Computed values

When ordered Sc0.5Al0.5N [P3m1] (uniaxially strained by -3.6% along [11-20], zero transverse strain) is calculated with GGA-PBEsol, the static dielectric constant κ is 11.2.

When hcp Mg [P63/mmc] (+3% biaxial strain in the (10-10) plane) is calculated with r²SCAN, the DOS within ~0.2 eV of E_F is 0.384 states/eV per atom and the direction-averaged in-plane stress σ_ip (positive for tension) is 2.131 GPa.

We ran GGA-PBEsol on InGa2Al3N6 [P3m1] (-2.4% (11-20) biaxial strain, out-of-plane dimension fixed) and found that its strain energy is 19.38 meV per atom and its direction-averaged in-plane stress σ_ip (positive for tension) is -11.49 GPa.

We ran PET-OMat-S (machine-learned potential) on monoclinic NiWO4 ([001] axis strained uniaxially by -3.6%) and found that its atomic volume is 11.1 A^3/atom. As measured, unstrained NiWO4 (P2/c) has a volume of 10.65 Å³/atom (diffraction).

When CoPdNi2Ge4 [Pm] is calculated with GGA-PBEsol, the a is 5.420 Å, the lattice parameter b is 3.409 Å, the lattice constant c is 5.921 Å, the ρ is 8.701 g cm⁻³, the average nearest-neighbor distance ⟨d_NN⟩ is 2.350 Å and the lattice parameter β (conventional cell) is 90.44 degrees.

We ran GGA-PBEsol on CsAs4F13 [I-4] and found that its heat of formation is -2.26 eV atom⁻¹.

We ran r²SCAN on ordered Ta0.5Nb0.5N [P-6m2] (remark: doubtful: it includes the strain energy of another functional's geometry) and found that its heat of formation is -1.37 eV atom⁻¹.

We ran PET-MAD-S 1.6 (machine-learned potential) on In2GaSb2P [Cm] and found that its Debye temperature (elastic) is 241.5 K.

We ran r²SCAN on ordered In0.75Ga0.25Se [I-42m] (in the unit cell of In3GaS4) and found that its average nearest-neighbor distance ⟨d_NN⟩ is 2.631 Å and its average nearest-neighbor distance at the 2-coordinate Se site is 2.502 Å.

When GaB3N2As2 [R3m] (in the unit cell of GaB3N2P2) is calculated with rev-vdW-DF2, the average nearest-neighbor distance ⟨d_NN⟩ is 1.715 Å and the average first-shell bond length around the As site is 1.946 Å.

We ran GGA-PBEsol on w-InN (-4.5% (10-10) biaxial strain) and found that its atomic volume is 14.8 A^3/atom. When unstrained InN (P63mc) is measured, the volume is 15.39 Å³/atom (diffraction).

We ran GW (G0W0@PBE) on CdZnSSe [P3m1] (+2% biaxial strain in the (0001) plane) and found that its calculated direct band gap is 1.309 eV. Experimentally, Cd0.5Zn0.5S0.5Se0.5 (wurtzite, P63mc) has a band gap of 2.43 eV (film, 300 K, optical transmission).

When rock salt PbS is calculated with LDA, the atomic volume is 24.9 A^3/atom. In the lab, it shows a volume of 26.15 Å³/atom (diffraction).

When ScAlO3 [Cm] (+1.5% biaxial strain in the (100) plane, other dimensions held) is calculated with PET-OMat-S+D3(BJ) (machine-learned potential), the strain energy is 5.326 meV per atom and the direction-averaged in-plane stress σ_ip (positive for tension) is 4.910 GPa.

We ran PET-OMat-S (machine-learned potential) on Cu4Al3 [C2/m] (+2% (001) biaxial strain) and found that its atomic volume is 13.3 A^3/atom.

We ran GGA-PBEsol on TaZr2MoB8 [Pmmm] and found that its ρ is 8.022 g cm⁻³, its average nearest-neighbor distance ⟨d_NN⟩ is 2.016 Å, its a is 3.113 Å, its lattice parameter b is 5.385 Å, its lattice constant c is 6.740 Å and its average nearest-neighbor distance at the 12-coordinate Ta site is 2.420 Å.

We ran GGA-PBE on CsSnBrI2 perovskite [P4/mmm] (+1.5% biaxial strain in the (001) plane) and found that its calculated direct band gap is 0.427 eV. In experiments on CsSnBrI2 (alloy, Pm-3m), the band gap is 1.37 eV (film, optical absorption onset).

We ran PBE+D3(BJ) on BiSbS3 [P21/m] and found that its conduction-band effective mass is 0.21 m_e.

We ran GGA-PBE on Hf2ZrCN2 [P-3m1] (+3% uniaxial strain along [0001]) and found that its DOS within ~0.2 eV of E_F is 0.262 states/eV per atom.

When HfNbC2 [P4/mmm] is calculated with GGA-PBE, the DOS within ~0.2 eV of E_F is 0.304 states/eV per atom, the ⟨v_F⟩ is 7.016 10⁵ m/s, the VRH shear modulus G is 196.4 GPa, the Young's modulus (Voigt–Reuss–Hill average) is 474.4 GPa, the C11 is 522.3 GPa and the C12 is 172.7 GPa.

When AlVO4 [P-421m] is calculated with GGA-PBEsol, the atomic volume is 9.6 A^3/atom.

We ran GGA-PBEsol on Pb2SbNbO6 [Amm2] (+0.8% (001) biaxial strain) and found that its a is 6.078 Å, its lattice parameter b is 4.008 Å, its lattice constant c is 12.92 Å, its ρ is 7.650 g cm⁻³, its average nearest-neighbor distance ⟨d_NN⟩ is 2.063 Å and its minimum first-shell distance around Sb is 2.017 Å.

We ran r²SCAN on ordered Ge0.125Si0.875 [Pmm2] (remark: without LO-TO splitting) and found that its top zone-centre optical mode is 510 cm-1.

We ran LDA on GaAlO3 [R3c] (-0.5% (0001) biaxial strain) and found that its hole conductivity effective mass (directional harmonic mean) is 1.422 m_e, its strain energy is 0.861 meV per atom and its direction-averaged in-plane stress σ_ip (positive for tension) is -2.772 GPa.